Simulation summary

GGA-PBE predicts that Pd3Cd3Sb2 (Pm) has a DOS at E_F of 0.442 states/eV per atom.
GGA-PBEsol gives Sc3InAl3N7 (I4mm) (+2.25% shear strain between [110] and [001]) an average nearest-neighbor distance of 2.046 angstrom, a minimum distance from In to its nearest neighbors of 2.194 angstrom and a maximum first-shell In–neighbour separation r_max of 2.394 angstrom.
PET-MAD-S 1.6 (machine-learned potential) gives rock-salt yttrium arsenide a volume of 24.6 A^3/atom. As measured, it has a volume of 24.21 Å³/atom (diffraction).
GGA-PBE gives K2ClBr (P4/mmm) (at a pressure of 3 GPa) an ε(0) of 4.6.
Stillinger-Weber (force field) gives Cd3ZnS4 (Pm) ((001) in-plane biaxial strain of +0.5%) a strain energy per atom of 0.508 meV per atom and an average of the two in-plane principal stresses (tension taken as positive) of 0.692 GPa.
PBE+D3(BJ) predicts that VPtSe4 (P2/m) has an a-axis lattice constant of 5.359 angstrom, a lattice parameter b of 3.569 angstrom, a lattice parameter c of 6.287 angstrom, a mass density of 7.759 g/cc, an average nearest-neighbor distance of 2.505 angstrom and an angle between the a and c axes of the conventional cell of 90.18 deg.
PBE+D3 predicts that Li5PH2 (P4/mmm) has a formation enthalpy of -0.48 eV atom⁻¹.
revPBE predicts that Zn2AsI (P-6m2) has a DOS at E_F of 0.188 states/eV per atom and a ⟨v_F⟩ of 4.951 10⁵ m/s.